DFT results

- Bi3AsSe2S in Cm, at 8 GPa: GGA-PBEsol mean atomic volume 22.1 Å³/atom
- SrZrC2I2 in Cm, No. 8: LDA mean atomic volume 23.1 Å³/atom
- Pb4S3Se in Pmmm, -2.4% biaxial strain in the (001) plane: PET-OMat-S (machine-learned potential) mean atomic volume 27.0 Å³/atom
- CsK in Pm-3m, No. 221, (001) plane strained biaxially by -1%: LAK mean atomic volume 93.8 Å³/atom
- wurtzite ZnO in P63mc: GGA-PBE mean atomic volume 12.5 Å³/atom; vs measured: volume = 11.80 Å³/atom (diffraction)
- GeSi6 in R3m: LDA mean atomic volume 20.2 Å³/atom
- SnSi3Ge4 in Cm, No. 8, (001) plane strained biaxially by +1.6%: PET-MAD-S 1.6 (machine-learned potential) mean atomic volume 23.6 Å³/atom
- SrY2CoO5 in Immm, No. 71, (001) plane strained biaxially by +2.4%: PET-OMat-S (machine-learned potential) mean atomic volume 14.0 Å³/atom
- Li9Ge4 in P63/mmc, No. 194: PET-OMAD-S (machine-learned potential) mean atomic volume 15.2 Å³/atom; vs measured: Li9Ge4 (Cmcm): volume = 16.61 Å³/atom (diffraction)
- Li3La in Fm-3m, No. 225: SCAN mean atomic volume 26.5 Å³/atom
- Ca2Si3C in R32, No. 155: GGA-PBE mean atomic volume 17.9 Å³/atom
- face-centered cubic copper: GGA-PBEsol mean atomic volume 11.3 Å³/atom; vs measured: volume = 11.83 Å³/atom (diffraction)